How well do first-principles methods describe Cs3MnBr5 (I4/mcm)?

Lattice constant c: calculated: r2SCAN 15.56 Å | lab: 15.57 Å (Cs3CoCl5 type, powder, X-ray diffraction); 15.567 Å (single crystal, 297 K, single-crystal X-ray diffraction)
Density: calculated: r2SCAN+rVV10 4.1 g/cm³; r2SCAN+U 3.89 g/cm³; PBE 3.7 g/cm³; r2SCAN 3.902 g/cm³; r2SCAN+U+rVV10 4.1 g/cm³ | lab: 3.95 g/cm³ (Cs3CoCl5 type, X-ray density, X-ray powder diffraction)
Volume: calculated: r2SCAN+U+rVV10 38.41 Å³/atom; r2SCAN 40.31 Å³/atom; r2SCAN+U 40.49 Å³/atom; LDA 35.62 Å³/atom; PBE 42.5 Å³/atom; PBEsol 38.36 Å³/atom; r2SCAN+rVV10 38.37 Å³/atom; SevenNet-0 (machine-learned potential) 43 Å³/atom | lab: 39.83 Å³/atom (diffraction)